First-principles data

- Sr2LiAgTe2F2 (P-4m2): HSE06 density 5.360 g/cm³, mean distance to the nearest neighbour 2.682 Å, mean distance from Li to its 8 nearest neighbours 2.948 Å, mean distance from Ag to its 8 nearest neighbours 2.948 Å
- Mn2Fe2PdNi5 (Pmmm): LDA (remark: doubtful: it includes the strain energy of another functional's geometry) energy of mixing from Fe4PdNi5 and Mn4PdNi5 in the Pmmm structure -15.80 meV/atom
- (11-20) ordered Sc0.5Al0.5N surface (P3m1), t_film = 5.0 Å: r2SCAN surface energy 1.77 J/m²
- CrFe2Pt9 (P4/mmm), neutral Cr-on-Pt antisite (site 2 of 4), 48-atom cell, from the pure elements: PBEsol (remark: not the ground state) formation energy 0.36 eV
- (110) full-Heusler ScPd2Sn surface, t_film = 9.2 Å: PBEsol work function 4.02 eV
- Ta3WMo2 (Cmmm): PET-OMAD-S (machine-learned potential) lowest optical phonon at the zone centre (negative if imaginary) 127.8 cm⁻¹
- Cu2SnS3 (Cmc21): r2SCAN+D3(BJ) (remark: doubtful: it includes the strain energy of another functional's geometry) formation energy -0.46 eV per atom [lab value: Cu2SnS3 (Cc): formation enthalpy = -264 kJ/mol, or -0.456 eV per atom (from its formation enthalpy from sulphides)]
- La2CuGa4Al3 (C222), Ni substituting for Al (5-fold site), 1 in 9: PET-OMat-S (machine-learned potential) substitution energy -0.83 eV
- hexagonal close-packed Al, Ge_Al, 3.12% Ge-doped: HSEsol density of states within about 0.4 eV of the Fermi level 0.360 states/eV per atom
- (110) La2PdNiCu surface (P21/m), t_film = 14.1 Å: HSE06 work function 2.78 eV
- (100) Ag4Cu3 surface (C2/m), t_film = 9.4 Å: HSEsol calculated band gap 0.00 eV
- Sc5ZrRh6 (C2/m), Ag substituting for Rh (next to 6 Sc and 2 Zr), 1 in 18: HSE06 substitution energy 2.42 eV
- BaAuIn3 (I4mm), (100) surface, 7.1 Å film: v2-sregTM (remark: doubtful) density of states within about 0.2 eV of the Fermi level 0.564 states/eV per atom
- CoSBr (C2/m), sheet, 1 layer: r2SCAN+rVV10 electron affinity 4.84 eV
- W2RuIr4Cu (P3m1): r2SCAN lattice constant a 2.747 Å, lattice constant c 17.46 Å, density 18.93 g/cm³, mean distance to the nearest neighbour 2.677 Å, shortest distance between two atoms 2.644 Å
- (110) Co4ZnAl5 surface (P4/mmm), t_film = 8.0 Å: vdW-DF work function 4.54 eV